DFT results

At the DFT (PBE) level, VZn3 in Pm-3m shows a unit-cell edge length a of 3.824 Å, a calculated density of 7.336 g/cm^3, a mean distance to the closest neighbouring atom of 2.704 Å, a shortest V–neighbor distance in the first coordination shell of 2.704 Å and a d_max from V to its first coordination shell of 2.704 Å. Experiment gives VZn3 (Pm-3m) a = 3.848 Å (diffraction). At the DFT (PBEsol) level, Sn6Mn6Mg in P6/mmm, #191 (no spin) shows a unit-cell edge length a of 5.236 Å, a c-axis length of 8.758 Å, a calculated density of 8.514 g/cm^3 and a mean distance to the closest neighbouring atom of 2.669 Å. Experimentally, Sn6Mn6Mg (P6/mmm) has a = 5.517, c = 9.032 Å (powder, X-ray diffraction). At the PBE+D3(BJ) level, CuSc2S3Se in P-6m2, #187 (-0.75% uniaxial strain along [11-20]) shows a unit-cell edge length a of 3.751 Å, a c-axis length of 12.04 Å, a calculated density of 3.740 g/cm^3, a mean distance to the closest neighbouring atom of 2.428 Å, a shortest S–neighbor distance in the first coordination shell of 2.159 Å and a d_max from S to its first coordination shell of 2.470 Å. According to DFT (PBEsol), ordered Mg0.2Cd0.8O in P63mc, #186 has a unit-cell edge length a of 3.530 Å, a c-axis length of 28.55 Å, a calculated density of 5.971 g/cm^3, a mean distance to the closest neighbouring atom of 2.124 Å, a shortest O–neighbor distance in the first coordination shell of 1.957 Å and a d_max from O to its first coordination shell of 2.207 Å. According to DFT (PBEsol), RuSmSi in P4/nmm, #129 (+2.4% biaxial strain in the (001) plane) has a unit-cell edge length a of 4.304 Å, a c-axis length of 6.544 Å, a calculated density of 7.656 g/cm^3, a mean distance to the closest neighbouring atom of 2.633 Å, a shortest Ru–neighbor distance in the first coordination shell of 2.426 Å and a d_max from Ru to its first coordination shell of 2.426 Å. Measurements on unstrained RuSmSi (P4/nmm) find a = 4.183, c = 6.686 Å (diffraction). According to DFT (PBE), a 2D form of WO2 has a unit-cell edge length a of 2.841 Å, a mean distance to the closest neighbouring atom of 2.057 Å and a thickness t measured between outermost atomic centres of 2.482 Å. According to PBE+U, Na2VF6 in P42/mnm has a unit-cell edge length a of 5.044 Å and a c-axis length of 10.06 Å. At the DFT (PBE) level, ordered In0.4Al0.6As in C2, #5 (-1% biaxial strain in the (001) plane) shows a unit-cell edge length a of 13.04 Å, a cell length b of 5.846 Å, a c-axis length of 9.279 Å, a calculated density of 4.488 g/cm^3, a mean distance to the closest neighbouring atom of 2.507 Å and a shortest Al–neighbor distance in the first coordination shell of 2.468 Å. At the PBE+U level, Co3RbCs2F9 in P63/mmc, #194 shows a unit-cell edge length a of 6.134 Å and a c-axis length of 14.79 Å. At the r2SCAN+D3(BJ) level, MoReS3Se in Pm shows a unit-cell edge length a of 5.531 Å, a cell length b of 3.183 Å, a c-axis length of 6.519 Å, a calculated density of 6.912 g/cm^3, a mean distance to the closest neighbouring atom of 2.399 Å and a conventional unit-cell parameter β of 106.8 °. According to rev-vdW-DF2, ScGe2SbSe5 in P3m1 has a unit-cell edge length a of 3.961 Å, a c-axis length of 15.98 Å, a calculated density of 5.406 g/cm^3, a mean distance to the closest neighbouring atom of 2.745 Å, a shortest Ge–neighbor distance in the first coordination shell of 2.750 Å and a d_max from Ge to its first coordination shell of 2.899 Å. At the DFT (PBE) level, Ti3HfSi2Ge2 in Pm, #6 (-3.6% uniaxial strain along [100]) shows a unit-cell edge length a of 4.960 Å, a cell length b of 3.763 Å, a c-axis length of 6.807 Å, a calculated density of 6.843 g/cm^3, a mean distance to the closest neighbouring atom of 2.532 Å and a shortest Ti–neighbor distance in the first coordination shell of 2.536 Å. According to r2SCAN+D3(BJ), VSe2 in P-3m1, #164 (at 3 GPa) has a unit-cell edge length a of 3.292 Å, a c-axis length of 5.921 Å, a calculated density of 6.240 g/cm^3, a mean distance to the closest neighbouring atom of 2.452 Å and a mean bond length between the V site and its 6 nearest neighbours of 2.452 Å. In the lab, VSe2 (1T trigonal, P-3m1) at ambient pressure shows a = 3.355, c = 6.108 Å (powder x-ray diffraction). At the DFT (r2SCAN) level, SnZnN2 in R3m, #160 (+2% biaxial strain in the (0001) plane) shows a unit-cell edge length a of 3.459 Å, a c-axis length of 16.23 Å, a calculated density of 6.284 g/cm^3, a mean distance to the closest neighbouring atom of 2.052 Å, a shortest Zn–neighbor distance in the first coordination shell of 2.063 Å and a d_max from Zn to its first coordination shell of 2.104 Å. According to DFT (PBE), TaNb3CN3 in R3m has a unit-cell edge length a of 3.142 Å, a c-axis length of 30.75 Å, a calculated density of 9.733 g/cm^3 and a mean distance to the closest neighbouring atom of 2.196 Å. According to PBE+U, Sn4Ni4Cu5Eu in I4/mcm, #140 has a unit-cell edge length a of 8.581 Å and a c-axis length of 12.44 Å.